Simulation summary

We ran PBE on FePtPdNi (Pmmm) ((010)-plane biaxial strain: -3.6%) and found that its density of states within about 0.2 eV of the Fermi energy is 0.902 states/eV per atom, its ⟨vF⟩ is 3.057 10⁵ m/s, its spin polarization ratio near the Fermi energy is -55.28 %, its largest local spin magnetic moment μ_spin is 3.124 μ_B, its ΔE vs. the undeformed cell is 33.24 meV per atom and its mean biaxial stress (tension positive) is -11.40 GPa.

We ran LDA on a 2D sheet of HfPtSe2Te2 (biaxial strain ε∥ = -0.75%) (remark: doubtful) and found that its WF is 4.83 eV.

We ran PBE on Sc2InN3 (P-3m1) and found that its energy per atom referenced to the C2/m-ordered phase with 44% unlike pairs is -5.282 meV per atom.

When potarite (PdHg) (P4/mmm) is calculated with PBEsol, the ab-plane ρ × λ is 14.94 10⁻¹⁶ Ω m² and the (ρλ)_c is 9.077 10⁻¹⁶ Ω m².

We ran PBEsol on TiHf2NbO8 (Cmmm) ((001)-plane biaxial strain: +1.6%) and found that its cell length a is 6.807 angstrom, its b-axis lattice constant is 6.870 angstrom, its cell parameter along the c axis is 6.151 angstrom, its calculated density is 7.226 g/cm3, its average nearest-neighbor distance is 2.028 angstrom and its minimum first-shell distance around Hf is 2.047 angstrom.

We ran MACE-MPA-0 (machine-learned potential) on TaAlN2 (P-6) (remark: without LO-TO splitting) and found that its highest-frequency Γ mode without LO–TO splitting is 603 1/cm.

When ordered Cd0.5Zn0.5Sb2 (F222) is calculated with PET-OMat-S (machine-learned potential) (remark: without LO-TO splitting), the highest-frequency Γ mode without LO–TO splitting is 160 1/cm.

We ran PBEsol on YAlO3 (R32) (at 8 GPa) and found that its frequency of the lowest Γ-point optical mode (negative values denote imaginary frequencies) is 118.6 1/cm, its one-third of the trace of the high-frequency dielectric tensor is 3.964, its polarization-averaged long-wavelength refractive index is 1.991 and its optical birefringence (extraordinary minus ordinary) is -0.087. Measurements on YAlO3 (Pnma) at ambient pressure find a size of the birefringence of 0.017 (single crystal, at 589 nm). Measurements on YAlO3 (orthorhombic distorted perovskite (Pbnm), Pnma) at ambient pressure find an electronic permittivity of 3.625 (single crystal, along b, 300 K, spectroscopic ellipsometry). Measurements on YAlO3 (perovskite) at ambient pressure find a refractive index of 1.94 (emission peak 347 nm).